zinc-blende CdSe [F-43m]
functional: LDA
longitudinal speed of sound in a polycrystal: 3.708 km/s
transverse speed of sound in a polycrystal: 1.688 km/s
elastic Debye temperature: 188.7 K
measured: CdSe (P63mc): longitudinal speed of sound = 3.68 km/s (polycrystal, 295 K, ultrasonic pulse-echo), transverse speed of sound = 1.622 km/s (polycrystal, 295 K, ultrasonic pulse-echo), Debye temperature = 181 K

Mn2SSe2, sheet, two layers, turned 180°, Se over Se
functional: LDA
density of states within about 0.2 eV of the Fermi level: 0.816 states/eV per atom
spin polarisation near the Fermi level: 17.66 %
largest spin moment on one atom: 3.031 μB
binding energy of the two layers: 0.187 J/m²

ordered Zr0.5Ti0.5NiPd [Cmm2, #35], 2:2 superlattice
functional: r2SCAN
mean distance from Pd to its 10 nearest neighbours: 2.749 Å

TiTaRuCo3 [R3m, #160]
functional: HSE06
volume: 12.8 Å³ per atom

ordered Cr2As0.5P0.5 [P4/mmm, #123], 1:1 superlattice
functional: HSE06
remark: not the ground state
net magnetic moment: 2.20 μB per atom

Ag6InSn [Cmme, #67], 2:2 superlattice
functional: r2SCAN
computed band gap: 0.00 eV

Pd3AuIn [C2/c, #15]
functional: HSE06
computed band gap: 0.00 eV

ordered Mg0.25Hg0.25Cd0.5Se [I-4, #82], 1:1 superlattice
functional: HSE06
hole mass (harmonic mean over directions): 0.295 m_e